DFT results

r2SCAN0 predicts that YAlO3 (Pnma) has an E_f of -3.7 eV/atom. As measured, it has a formation enthalpy of -1813.4 kJ/mol (perovskite, 298 K). PBE+D3 predicts that rock salt YS has a shear modulus (isotropic average) of 47.2 GPa, a Young's modulus of a randomly oriented polycrystal of 123 GPa, a ν (polycrystalline) of 0.300, an elastic constant C11 of 259 GPa, an elastic constant C12 of 23.9 GPa and an elastic constant C13 of 23.9 GPa. In experiments on it, the shear modulus is 48.9 GPa (from the elastic constants, on a single crystal), the Young's modulus is 125.5 GPa (single crystal, isotropic average of ultrasonic single-crystal elastic constants), the Poisson's ratio is 0.284 (NaCl type, polycrystal), the C11 is 250 GPa and the C12 is 20 GPa. LAK predicts that SrFe2As2 (I4/mmm) (remark: the same as without the splitting, since it is a metal in LAK) has a highest zone-centre mode frequency (LO/TO splitting included) of 245 1/cm. G0W0 from HSE06 predicts that Li(H2SeO3)(HSeO3) (Pc) (with r2SCAN cell and atomic positions) has a theoretical smallest direct band-gap energy Eg,dir of 7.78 eV. Experimentally, Li(H2SeO3)(HSeO3) (Pc) has an optical gap of 4.9 eV (single crystal, 298 K, approximate value, optical absorption edge). vdW-DF-cx predicts that spinel MnV2O4 has a cell length a of 8.376 angstrom. As measured, it has a = 8.521 Å (powder XRD). LAK predicts that delafossite LaCuO2 (R-3m) (remark: without LO-TO splitting) has a highest Γ-point phonon frequency of 628 1/cm. Measurements on it find a highest zone-centre phonon of 652 cm⁻¹ (3-layer polytype, powder, Raman). PBE gives TiNiSb (F-43m) an E_f of -0.5 eV/atom. PBEsol gives phenakite (Be2SiO4) a cell length a of 12.489 angstrom and a lattice constant c of 8.250 angstrom. As measured, Be2SiO4 (R-3) has a = 12.45, c = 8.23 Å (phenakite). PBEsol gives double perovskite Ba2MgWO6 a static k value of 22. When it is measured, the static permittivity is 20 (perovskite, ceramic, microwave frequency). B3LYP gives LiCa3OsO6 (R-3c) a mean atomic volume of 12 Å³/atom. When it is measured, the volume is 12.17 Å³/atom (290 K, diffraction). HSE06 predicts that ferroelectric LiNbO3 (R3c) has a mean atomic volume of 11 Å³/atom. In the lab, LiNbO3 (R3c) shows a volume of 10.61 Å³/atom (293 K, diffraction). PBE+U predicts that CsMnBr3 (P63/mmc) has a spin magnetic moment μS on the manganese atom of 4.57 Bohr magnetons. In experiments on it, the ordered moment is 3.3 μB (for Mn, neutron diffraction).